Simulation summary

HfSnPt₂Se₈ (hafnium tin platinum selenide) (P2/m, no. 10), [100] axis strained uniaxially by -1.2%; HSE06+D3(BJ); mean atomic volume 22 Å^3/atom
ordered CdS₀.₅Te₀.₅ (Pmn2₁, no. 31), 2 GPa; SCAN+rVV10; mean atomic volume 28 Å^3/atom
ordered YTe₀.₅Se₀.₅ (R3m, no. 160), [112̄0] axis strained uniaxially by -0.75%; DFT-HSE06; mean atomic volume 26 Å^3/atom
W₂GaC (tungsten gallium carbide) (R3m, no. 160), under biaxial strain of +1.2% in the (0001) plane; PET-OMAD-S (machine-learned potential); mean atomic volume 13 Å^3/atom
ordered Cs₀.₂₅Rb₀.₇₅HSe (P1, no. 1), [100] axis strained uniaxially by -2%; PET-OMat-S (machine-learned potential); mean atomic volume 32 Å^3/atom
dolomite-type SrMgC₂O₆; MACE-MPA-0+D3(BJ) (machine-learned potential); mean atomic volume 12 Å^3/atom
Sc4Pt4BiSb3 (P-43m); DFT-r2SCAN; mean atomic volume 22 Å^3/atom
intermetallic Mg₄IrPdIn₂ (P6̄m2, no. 187); DFT-HSE06; mean atomic volume 20 Å^3/atom
K₃Lu₃Se₂S₄ (C2/m, no. 12); mBEEF; mean atomic volume 26 Å^3/atom
CuC₄N₂H₄Cl₂ (C2/m, no. 12), 1.5 GPa; r2SCAN+D3(BJ); mean atomic volume 11 Å^3/atom [measured: CuC4N2H4Cl2 (C2/m) at ambient pressure: volume 11.75 Å³/atom (295 K, diffraction)]
SbBiTeSe₂ (Cm, no. 8); DFT (LDA); mean atomic volume 29 Å^3/atom
ordered Cs₀.₅Rb₁.₅S (P4̄m2, no. 115); r2SCAN-L; mean atomic volume 40 Å^3/atom